Calculated properties

Ga7PtSr2 (space group P-4m2, no. 115); r²SCAN; reflectance (450 nm): 58 %; reflectance (550 nm): 62 %; reflectance (633 nm): 59 %; reflectance (650 nm): 58 %
Ni5SZn (space group P4/mmm, no. 123); r²SCAN; energy of formation: -0.22 eV/atom
CdCs4Ge2O7 (space group P-1, no. 2); r²SCAN; volume: 22.9 Å³/atom
Ce3HfK3S8 (space group R-3m, no. 166); r²SCAN+rVV10; electrons per atom (filled shells, K 3p): 6.0; band centre from the valence band top (filled shells, K 3p): -14.45 eV; electrons per atom (filled shells, Ce 5d): 1.7; electrons per atom (filled shells, Ce 4f): 1.2; band centre from the valence band top (filled shells, Ce 4f): -0.32 eV; electrons per atom (filled shells, Hf 5d): 2.5
CuIn8 (space group I4/mmm, no. 139); r²SCAN; states at the Fermi level: 0.40 per eV per atom
RhSe6Ti3 (space group R-3, no. 148); r²SCAN; nearest neighbours (Rh–Se): 2.54 Å; nearest neighbours (Ti–Se): 2.56 Å
HfGe2 (space group Fddd); r²SCAN; volume: 17.6 Å³/atom; vs expt.: HfGe2 (Cmcm): volume 18.03 Å³/atom (diffraction)
GaRu3Y4 (space group P4/mmm, no. 123); r²SCAN; interband ε2 (3 eV): 12; interband ε2 (5 eV): 10